DFT (LDA) gives MnFeCo2 in P4/mmm a net moment of 2.24 μB/atom.

PET-MAD-S 1.6 (machine-learned potential) gives ordered Zr0.5Ti0.5N in P-6m2 ((0001) biaxial strain, ε = -1.5%) an energy relative to the unstrained cell of 8.648 meV/atom and a mean in-plane stress, positive in tension of -8.733 GPa.

DFT-PBEsol gives HfMoO5 in C2/m (-1.6% axial strain in the [100] direction) a calculated smallest direct gap of 2.003 eV.

CHGNet 0.3.0 (machine-learned potential) gives rock-salt LiCl in Fm-3m a volume of 17.0 Å³/atom. When it is measured, the volume is 17.00 Å³/atom (diffraction).

PET-OMat-S (machine-learned potential) predicts that Ta3Ti2C5 in C2/m has a lowest optical phonon at the zone centre (negative if imaginary) of 136.5 cm⁻¹.

r2SCAN0 predicts that YTaO4 (yttrium tantalate) in Cmmm has a calculated band gap of 5.25 eV. As measured, YTaO4 (phase not stated) has an optical gap of 5.1 eV (absorbance spectrum).

MACE-MPA-0 (machine-learned potential) predicts that Sc2PI3 in P4/mmm has an energy of formation of -0.94 eV/atom.

DFT-PBEsol gives Ca4Bi2PN in Amm2 (in the unit cell of Sr4Bi2PN) a density of states within about 0.2 eV of the Fermi level of 0.195 states/eV per atom.

SevenNet-l3i5 (machine-learned potential) gives Y2AuO4 in I4/mmm a shear modulus (Hill average) of 34.84 GPa, a Young's modulus (Hill average) of 96.35 GPa, an elastic constant C11 of 330.1 GPa, an elastic constant C12 of 159.3 GPa, an elastic constant C13 of 43.44 GPa and an elastic constant C33 of 181.5 GPa.

EAM (force field) predicts that NiPtAg6Cu8 in Pm ((010) biaxial strain, ε = -1.2%) has a volume of 14.0 Å³/atom.

DFT-PBE gives ordered Mg0.5Zn0.5O in P3m1 (-0.8% axial strain in the [0001] direction) (remark: without LO-TO splitting) a top optical phonon of 517 cm-1.

DFT (LDA) gives hcp Au in P63/mmc a longitudinal speed of sound in a polycrystal of 3.744 km/s, a transverse speed of sound in a polycrystal of 1.564 km/s and an elastic Debye temperature of 206.3 K. In the lab, Au (Fm-3m) shows a longitudinal speed of sound of 3240 m/s, or 3.24 km/s (293 K, hard drawn), a transverse speed of sound of 1.19 km/s (polycrystal) and a Debye temperature of 162 K (calorimetric, limit T to 0 K).

DFT (r2SCAN) gives Ti2N2O in Cmc21 a volume of 16.4 Å³/atom.

DFT (r2SCAN) predicts that YLuAl2O6 in Pmma has a calculated smallest direct gap of 5.094 eV.

AM05 predicts that Al2PAs in Cm has an energy of formation of -0.47 eV/atom.

DFT-PBEsol gives Co2NiSi6 in Immm (+0.5% axial strain in the [001] direction) a volume of 12.6 Å³/atom.

DFT (r2SCAN) gives cubic perovskite potassium cadmium fluoride (remark: doubtful) a density of 4.069 g/cm³.

DFT-PBEsol gives ZrN (zirconium mononitride) in P63/mmc a bulk modulus of 265 GPa. In experiments on ZrN (Fm-3m), the bulk modulus is 248 GPa.

MACE-MPA-0 (machine-learned potential) gives Co2HfGa2 in I4/mmm a volume of 14.7 Å³/atom.

DFT-PBE gives SrCa2F6 in P-3m1 a volume of 15.0 Å³/atom.

revPBE predicts that SrZrNi4P4 in C2/m has a density of states within about 0.2 eV of the Fermi level of 0.329 states/eV per atom.

DFT-PBE gives beta-tin(IV) nitride a calculated band gap of 0.30 eV. As measured, Sn3N4 (Fd-3m) has a band gap of 1.6 eV (powder, soft X-ray absorption and emission spectroscopy).

PW91 predicts that a nanosheet of MoS2 (molybdenum disulphide) (+1.5% uniaxial strain along the shortest lattice vector) (remark: doubtful: the k-points may have missed a band edge, or a crossing of bands) has an electron affinity of 4.48 eV.

DFT-PBEsol gives ordered Mg0.25Zn0.75S0.75Te0.25 in P3m1 (+3% axial strain in the [11-20] direction) a lattice constant a of 3.964 Å, a lattice constant c of 12.88 Å, a density of 4.123 g/cm³, a mean distance to the nearest neighbour of 2.376 Å, a shortest distance from Zn to its first shell of neighbours of 2.307 Å and a longest distance from Zn to its first shell of neighbours of 2.625 Å.

PBE+D3 predicts that ordered Al0.25Ga0.75BNP in P-6m2 ((0001) biaxial strain, ε = +3%) (remark: doubtful: the gap is so narrow that the bands may be inverted) has a mean electron mass of 0.12 m_e.

DFT-PBEsol gives ordered Mg0.2Cd0.2Hg0.6S in Imm2 a bulk modulus of 60 GPa.

DFT-PBE gives YAu2 in I4/mmm a volume of 21.2 Å³/atom.

hybrid DFT (HSE06) predicts that RbBiO2 in C2/c has a calculated band gap of 3.16 eV.

r2SCAN+rVV10 gives Al2B2N3P in Pmm2 a calculated band gap of 1.30 eV.

MACE-MPA-0 (machine-learned potential) predicts that Mn3AlC in Pm-3m (-0.8% uniaxial strain along [110]) has a volume of 11.2 Å³/atom.

r2SCAN+rVV10 predicts that Ti3Zn5 in P4/mmm (remark: doubtful) has a net moment of 0.34 μB/atom.

PET-OMat-S (machine-learned potential) gives TiWCN in P3m1 (-1% axial strain in the [0001] direction) an energy relative to the unstrained cell of 2.337 meV/atom and a uniaxial stress, positive in tension of -7.274 GPa.